Calculations on Cs2Sb (space group Pnma) with HSE06 yield a volume of 50 Å³/atom. Measurements on it find a volume of 46.27 Å³/atom (diffraction).